{"compound": "3C-SiC", "method": "HSE06@PBE", "calculated band gap E_g [eV]": 2.27, "experiment": "band gap 2.39 eV (cubic, 300 K)"}
{"compound": "anti-NiAs-type NbN", "system": "-1.2% equibiaxial strain in (0001)", "method": "DFT (PBEsol)", "calculated band gap E_g [eV]": 0.00, "experiment": "unstrained NbN (Fm-3m): band gap 0 eV (a metal, no gap)"}
{"compound": "zinc blende CuBr", "method": "r2SCAN meta-GGA", "calculated band gap E_g [eV]": 0.90, "experiment": "band gap 3.08 eV"}
{"compound": "trigonal AlB2N2P", "space_group": "P3m1", "method": "PBE0", "calculated band gap E_g [eV]": 1.55}
{"compound": "TaNbB2", "space_group": "P-6m2", "system": "on the lattice of TaNbC2", "method": "DFT (PBE)", "calculated band gap E_g [eV]": 0.00}
{"compound": "L10 TiAl", "system": "under 8 GPa", "method": "r2SCAN meta-GGA", "calculated band gap E_g [eV]": 0.00, "experiment": "TiAl (phase not stated) at ambient pressure: band gap 0 eV (metallic, no gap)"}
{"compound": "rock-salt MgS", "space_group": "Fm-3m", "system": "at 10 GPa", "method": "GW (G₀W₀@PBE)", "calculated band gap E_g [eV]": 4.49}
{"compound": "thortveitite (Sc2Si2O7)", "space_group": "C2/m", "method": "HSEsol", "calculated band gap E_g [eV]": 6.39}
{"compound": "orthorhombic BN", "space_group": "Fmm2", "system": "+1% equibiaxial strain in (010)", "method": "vdW-DF-cx", "calculated band gap E_g [eV]": 3.06, "experiment": "unstrained BN (hexagonal (h-BN), P63/mmc): band gap 5.8 eV (reflection)"}
{"compound": "B1 KBr", "method": "DFT (PBE)", "calculated band gap E_g [eV]": 4.36, "experiment": "band gap 7.4 eV"}
{"compound": "Al2NP", "space_group": "R3m", "system": "-2.4% biaxial strain in the (0001) plane, other dimensions held", "method": "DFT-LDA", "calculated band gap E_g [eV]": 0.00}
{"compound": "CaCS3", "space_group": "R-3c", "method": "HSE06@PBE", "calculated band gap E_g [eV]": 2.44}
{"compound": "cubic TiF2", "space_group": "Fm-3m", "method": "DFT (PBEsol)", "calculated band gap E_g [eV]": 0.21}
{"compound": "stishovite (SiO2)", "space_group": "P42/mnm", "system": "uniaxially strained by +2% along [110], zero transverse strain", "method": "HSE06@PBE", "calculated band gap E_g [eV]": 7.24, "experiment": "unstrained SiO2 (P42/mnm): optical gap 8.75 eV (single crystal, 290 K, optical absorption threshold)"}
{"compound": "tetragonal Ga3P2As", "space_group": "I-4m2", "method": "r2SCAN meta-GGA", "calculated band gap E_g [eV]": 1.74}
{"compound": "β-Sn", "system": "under 8 GPa", "method": "DFT-LDA", "calculated band gap E_g [eV]": 0.00, "experiment": "Sn (I41/amd) at ambient pressure: band gap 0 eV (a metal, no gap)"}
{"compound": "tetragonal Sr2ZnN2", "space_group": "I4/mmm", "method": "GW (G₀W₀@PBE)", "calculated band gap E_g [eV]": 1.68}
{"compound": "LiF", "method": "GW (G₀W₀@PBE)", "calculated band gap E_g [eV]": 13.53, "experiment": "band gap 13.6 eV (direct)"}
{"compound": "tetragonal LiZnPS4", "space_group": "I-4", "method": "mBJ", "calculated band gap E_g [eV]": 3.64, "experiment": "optical gap 3.38 eV (at an unstated temperature)"}
{"compound": "fluorite CaF2", "method": "PBE0@PBE", "calculated band gap E_g [eV]": 10.29, "experiment": "band gap 12.2 eV (fluorite, low temperature)"}
{"compound": "monoclinic NbAs2", "space_group": "C2/m", "method": "r2SCAN meta-GGA", "calculated band gap E_g [eV]": 0.00, "experiment": "band gap 0 eV (a metal, no gap)"}
{"compound": "B2 CuZn", "method": "PBE+D3", "calculated band gap E_g [eV]": 0.00, "experiment": "band gap 0 eV (metallic, no gap)"}
{"compound": "zinc blende BP", "space_group": "F-43m", "method": "GW (G₀W₀@PBE)", "calculated band gap E_g [eV]": 1.91, "experiment": "band gap 2.0 eV (adamantine, 300 K)"}
{"compound": "YRh3C", "space_group": "Pm-3m", "method": "DFT (PBEsol)", "calculated band gap E_g [eV]": 0.00}
{"compound": "B2 CoAl", "space_group": "Pm-3m", "system": "under 3 GPa", "method": "DFT (PBEsol)", "calculated band gap E_g [eV]": 0.00, "experiment": "CoAl (Pm-3m) at ambient pressure: band gap 0 eV (metallic, no gap)"}
{"compound": "Al", "system": "under uniaxial strain of -2% in the [001] direction", "method": "vdW-DF", "calculated band gap E_g [eV]": 0.00, "experiment": "unstrained Al (Fm-3m): band gap 0 eV (a metal, no gap)"}
{"compound": "rock-salt BaSe", "space_group": "Fm-3m", "method": "GW (G₀W₀@PBE)", "calculated band gap E_g [eV]": 3.09, "experiment": "band gap 3.58 eV"}
{"compound": "LuAl2", "space_group": "Fd-3m", "system": "on the lattice of LaAl2", "method": "r2SCAN meta-GGA", "calculated band gap E_g [eV]": 0.00, "experiment": "unstrained LuAl2 (C15 (Cu2Mg type), Fd-3m): band gap 0 eV (a metal, no gap)"}
{"compound": "orthorhombic ordered Sn0.25Si0.75", "space_group": "Fmm2", "system": "+1% equibiaxial strain in (001)", "method": "r²SCAN0", "calculated band gap E_g [eV]": 1.30}
{"compound": "rhombohedral K2SrC2O6", "space_group": "R-3m", "method": "HSE06@PBE", "calculated band gap E_g [eV]": 5.80}
{"compound": "monoclinic GaAl2P2Sb", "space_group": "Cm", "method": "LDA+SOC", "calculated band gap E_g [eV]": 0.71}
{"compound": "rock salt LiI", "method": "revPBE", "calculated band gap E_g [eV]": 4.46, "experiment": "band gap 6.0 eV"}